L12 Ni3Ge (space group Pm-3m) by DFT (PBEsol) → isotropic shear modulus μ (Hill approximation) 98.51 GPa, Young's modulus (Voigt–Reuss–Hill average) 256.8 GPa, elastic stiffness c11 313.9 GPa, elastic stiffness c12 169.2 GPa, elastic stiffness c44 121.2 GPa, Poisson's ratio (Hill) 0.303; vs experiment: C11 263 GPa (L12), C12 143 GPa (single crystal), C44 103 GPa (single crystal)
metallic silver by PET-OMAD-S (machine-learned potential) → isotropic shear modulus μ (Hill approximation) 40.62 GPa, Young's modulus (Voigt–Reuss–Hill average) 108.8 GPa, elastic stiffness c11 148.2 GPa, elastic stiffness c12 94.59 GPa, elastic stiffness c44 53.70 GPa, Poisson's ratio (Hill) 0.339; vs experiment: shear modulus 30.3 GPa (293 K, isotropic aggregate), Young's modulus 76 GPa (fcc), C11 120 GPa (fcc, single crystal, 298 K), C12 94 GPa (single crystal, 300 K), C44 46 GPa (single crystal, 300 K), Poisson's ratio 0.354 (treated as isotropic solid)
ScYGaN3 (scandium yttrium gallium nitride) (space group P3m1), cell parameters taken from ScInGaN3 by PET-MAD-S 1.6 (machine-learned potential) → isotropic shear modulus μ (Hill approximation) 123.8 GPa, Young's modulus (Voigt–Reuss–Hill average) 317.4 GPa, elastic stiffness c11 433.3 GPa, elastic stiffness c12 176.5 GPa, elastic stiffness c13 131.1 GPa, elastic stiffness c33 442.5 GPa
Cu-Rh-Pt compound Cu2RhPt (space group P4mm) by PET-MAD-S 1.6 (machine-learned potential) → isotropic shear modulus μ (Hill approximation) 84.94 GPa, Young's modulus (Voigt–Reuss–Hill average) 221.7 GPa, elastic stiffness c11 317.5 GPa, elastic stiffness c12 110.0 GPa, elastic stiffness c13 157.1 GPa, elastic stiffness c33 227.6 GPa
pyrite-type osmium diselenide by DFT (PBEsol) → isotropic shear modulus μ (Hill approximation) 115.3 GPa, Young's modulus (Voigt–Reuss–Hill average) 285.5 GPa, elastic stiffness c11 385.6 GPa, elastic stiffness c12 79.99 GPa, elastic stiffness c44 95.31 GPa, Poisson's ratio (Hill) 0.238
magnesium monoxide by PBEsol+D3(BJ) → isotropic shear modulus μ (Hill approximation) 143.1 GPa, Young's modulus (Voigt–Reuss–Hill average) 333.6 GPa, elastic stiffness c11 335.7 GPa, elastic stiffness c44 154.9 GPa, polycrystalline transverse sound velocity 6.296 km s⁻¹; vs experiment: shear modulus 129 GPa (treated as isotropic solid), Young's modulus 332 GPa (298 K, Irtran 5), C11 294 GPa (periclase, single crystal, 298 K, adiabatic), C44 155.7 GPa (rocksalt, quoted experiment), transverse speed of sound 6.05 km/s (Voigt-Reuss-Hill average of measured elastic constants)
graphite (C) (space group P63/mmc) by rev-vdW-DF2 → isotropic shear modulus μ (Hill approximation) 118.5 GPa, Young's modulus (Voigt–Reuss–Hill average) 285.3 GPa, elastic stiffness c11 1069 GPa, elastic stiffness c12 184.5 GPa, elastic stiffness c13 -4.20 GPa, elastic stiffness c33 42.94 GPa; vs experiment: shear modulus 9.7 GPa (graphite, polycrystal, 298 K, isotropic graphite, extrapolated to zero porosity), Young's modulus 1000 GPa (graphite, single crystal, whisker, tensile modulus along whisker axis), C11 1060 GPa (graphite, velocity of sound), C12 139 GPa (single crystal, 300 K), C13 15 GPa (graphite, velocity of sound), C33 36.5 GPa (graphite, velocity of sound)
Sr2PdSe3 (strontium palladium selenide) (space group Immm) by SevenNet-l3i5 (machine-learned potential) → isotropic shear modulus μ (Hill approximation) 19.88 GPa, Young's modulus (Voigt–Reuss–Hill average) 52.05 GPa, Poisson's ratio (Hill) 0.309, aggregate compressional wave velocity V_P 3.742 km s⁻¹, polycrystalline transverse sound velocity 1.967 km s⁻¹, elastic Debye temperature θ_D 215.8 K
Ti-Ta-Mo-Al compound TiTaMoAl5 (space group P4/mmm) by PET-OMAD-S (machine-learned potential) → isotropic shear modulus μ (Hill approximation) 66.43 GPa, Young's modulus (Voigt–Reuss–Hill average) 169.7 GPa, elastic stiffness c11 182.9 GPa, elastic stiffness c12 129.5 GPa, elastic stiffness c13 84.27 GPa, elastic stiffness c33 185.2 GPa
B1 rubidium fluoride by DFT (PBEsol) → isotropic shear modulus μ (Hill approximation) 14.44 GPa, Young's modulus (Voigt–Reuss–Hill average) 37.15 GPa, elastic stiffness c11 59.68 GPa, elastic stiffness c12 13.59 GPa, elastic stiffness c44 10.47 GPa, max. Γ phonon freq. (computed cell) 169.6 cm-1; vs experiment: shear modulus 13 GPa (rocksalt), Young's modulus 33.35 GPa (NaCl structure, polycrystal, 298 K, Voigt-Reuss-Hill average of single-crystal constants, from single-crystal elastic constants), C11 57 GPa (rock salt, single crystal), C12 12.5 GPa (rock salt, single crystal), C44 9.1 GPa (rock salt, single crystal)
Ta-W compound TaW2 (space group I4/mmm) by PET-OMAD-S (machine-learned potential) → isotropic shear modulus μ (Hill approximation) 94.71 GPa, Young's modulus (Voigt–Reuss–Hill average) 252.4 GPa, elastic stiffness c11 379.3 GPa, elastic stiffness c12 192.2 GPa, elastic stiffness c13 189.0 GPa, elastic stiffness c33 358.2 GPa
CuAu-ordered AlGaAs2 (space group P-4m2) by PET-OMAD-S (machine-learned potential) → isotropic shear modulus μ (Hill approximation) 36.58 GPa, Young's modulus (Voigt–Reuss–Hill average) 92.46 GPa, Poisson's ratio (Hill) 0.264, Vickers hardness H_V from an empirical formula 5.524 GPa, aggregate compressional wave velocity V_P 5.042 km s⁻¹, polycrystalline transverse sound velocity 2.857 km s⁻¹
tungsten monophosphide (space group P-6m2) by PET-OMAD-S (machine-learned potential) → isotropic shear modulus μ (Hill approximation) 124.5 GPa, Young's modulus (Voigt–Reuss–Hill average) 319.2 GPa, elastic stiffness c11 331.1 GPa, elastic stiffness c12 138.6 GPa, elastic stiffness c13 217.5 GPa, elastic stiffness c33 481.9 GPa
B2AsSb (space group P-4m2) by DFT (PBEsol) → isotropic shear modulus μ (Hill approximation) 102.6 GPa, Young's modulus (Voigt–Reuss–Hill average) 239.6 GPa, elastic stiffness c11 268.0 GPa, elastic stiffness c12 23.10 GPa, elastic stiffness c13 66.84 GPa
GaBP2 (space group P3m1) by DFT (PBEsol) → isotropic shear modulus μ (Hill approximation) 81.54 GPa, Young's modulus (Voigt–Reuss–Hill average) 196.8 GPa, elastic stiffness c11 218.1 GPa, elastic stiffness c12 52.38 GPa, elastic stiffness c13 41.27 GPa
TaMoC2 (tantalum molybdenum carbide) (space group P-6m2) by SevenNet-l3i5 (machine-learned potential) → isotropic shear modulus μ (Hill approximation) 154.0 GPa, Young's modulus (Voigt–Reuss–Hill average) 390.4 GPa, elastic stiffness c11 471.4 GPa, elastic stiffness c12 190.9 GPa, elastic stiffness c13 140.8 GPa, elastic stiffness c33 643.8 GPa